Calculated properties

When Lu2Mn3O6 (space group P-1) is calculated with r2SCAN+U, the density is 7.04 g/cm³ and the energy above competing phases is 96 meV/atom.

When Cs3PbF5 (space group No. 186) is calculated with r2SCAN, the formation energy is -2.73 eV/atom.

When zinc-blende MnSe (space group F-43m) is calculated with r2SCAN, the computed least direct gap is 2.24 eV. Experiment gives MnSe (F-43m) a band gap of 3.4 eV (film).

We ran r2SCAN on Cs2Ni(PO4)(OH) (space group No. 11) and found that its formation energy is -1.94 eV/atom.

When Lu2ReO5 (space group C2/m) is calculated with r2SCAN, the formation energy is -3.04 eV/atom.

When SrCuSF (space group P4/nmm) (gap: HSE06, wavelength: 589, thickness: 500) is calculated with r2SCAN+rVV10 with independent particles and HSE06's gap, the electronic permittivity by independent particles is 4.89.

We ran r2SCAN on Sc4CuSb4 (space group No. 215) and found that its formation energy is -0.95 eV/atom.

When Hf2O2SeS (space group No. 4) is calculated with PBE, the magnetic moment is 0.00 μB/atom.

When tetragonal strontium zirconium trioxide (space group No. 140) is calculated with r2SCAN (remark: the crystal is unstable), the energy given off in reacting with ice is 0.10 eV per molecule.

When Ca2DyPt7P3 (space group No. 119) is calculated with r2SCAN, the density is 12.43 g/cm³, the energy above competing phases is -61 meV/atom and the states at Fermi level is 0.30 per eV per atom.

When aluminium antimonate (AlSbO4) (space group No. 109) is calculated with DD-r2SCANH with spin-orbit coupling, the excess of the least direct gap over the band gap by DD-r2SCANH is 0.00 eV.

We ran r2SCAN on DyRh3C (space group No. 221) and found that its shear modulus is 83 GPa and its Young's modulus is 222 GPa.

When K2MgZrS4 (space group P2/m) is calculated with PBE, the formation energy is -1.47 eV/atom.

When Li5Nd3C2 (space group No. 123) (compare: mixture) is calculated with RPBE against the same mixture, the energy in RPBE above the mixture of its competing phases is 20 meV per atom.

When MgV2O6 (space group I4/mmm) is calculated with PBEsol, the formation energy is -2.47 eV/atom. Measurements on MgV2O6 (C2/m) find a formation enthalpy of -2200 kJ/mol, or -2.534 eV/atom (298 K, Kubaschewski's thermochemical tables).

When KV4O5 (space group No. 1) is calculated with r2SCAN+U, the density is 4.86 g/cm³ and the energy above competing phases is 32 meV/atom.

We ran r2SCAN+rVV10 on Li4Eu3Sb4 (space group No. 71) and found that its largest atomic moment is 6.86 μB, its magnetisation is 0.90 T, its size of the spin polarisation at Fermi level is 82 % and its lead of parallel spins over the best other order is 5 meV per magnetic atom.

When NbBe4Si (space group No. 187) is calculated with r2SCAN, the formation energy is -0.12 eV/atom.

When KLi2LaBi2 (space group P-3m1) is calculated with r2SCAN, the shear modulus is 20.3 GPa and the Young's modulus is 47.3 GPa.

When Li2CrO3 (space group No. 12) (double counting: following, kelvin: 600) is calculated with PBEsol+DMFT at 600 K, paramagnetic, the paramagnet's gap by DMFT is 0.0 eV, the mass enhancement by DMFT is 5.3, the electronic heat capacity coefficient γ by DMFT, per formula unit is 32.9 mJ/(mol K²), the paramagnet's largest lasting local moment along one axis by DMFT is 1.9 μB and the largest instantaneous local moment along one axis by DMFT is 2.31 μB.

We ran r2SCAN on BiReO4 (space group Cmcm) and found that its density is 9.57 g/cm³, its energy above competing phases is 3 meV/atom, its cohesive energy is 5.11 eV/atom and its states at Fermi level is 0.16 per eV per atom.

When Fe2H (space group No. 58) is calculated with PBE, the magnetic moment is 0.00 μB/atom.

We ran r2SCAN on LiCaC2N (space group C2/m) (no spin) and found that its volume is 12.4 Å³/atom.

We ran r2SCAN+rVV10 on sodium carbodiimide (Na2CN2) (space group No. 43) and found that its density is 2.01 g/cm³, its energy above competing phases is 48 meV/atom and its cohesive energy is 4.47 eV/atom.

We ran r2SCAN on CuMn2O4 (space group P4122) and found that its magnetic moment is 0.14 μB/atom.

We ran r2SCAN+U on MnPdO3 (space group No. 70) and found that its largest atomic moment is 3.30 μB, its magnetisation is 0.00 T and its lead of parallel spins over the best other order is -49 meV per magnetic atom.

We ran PBE on Cs2YScO4 (space group Cmc21) and found that its density is 3.65 g/cm³, its energy above competing phases is 13 meV/atom and its cohesive energy is 5.41 eV/atom.

When AgCuIBr (space group No. 160) is calculated with diffusion Monte Carlo on cohesion (with LDA's fixed nodes), the cohesive energy by diffusion Monte Carlo is 2.50 eV per atom.

We ran r2SCAN on Ni5Be2Al (space group No. 123) and found that its magnetic moment is 0.05 μB/atom.

We ran HSEsol on Ti3Se2S2Cl4 (space group P2/m) and found that its computed least direct gap is 0.49 eV, its density is 3.31 g/cm³ and its energy above competing phases is 28 meV/atom.

When KNaO (space group No. 129) is calculated with r2SCAN, the formation energy is -1.22 eV/atom.

We ran r2SCAN+rVV10 on Cu4NiTiSe4 (space group I-4) and found that its shear modulus is 29 GPa and its Young's modulus is 78 GPa.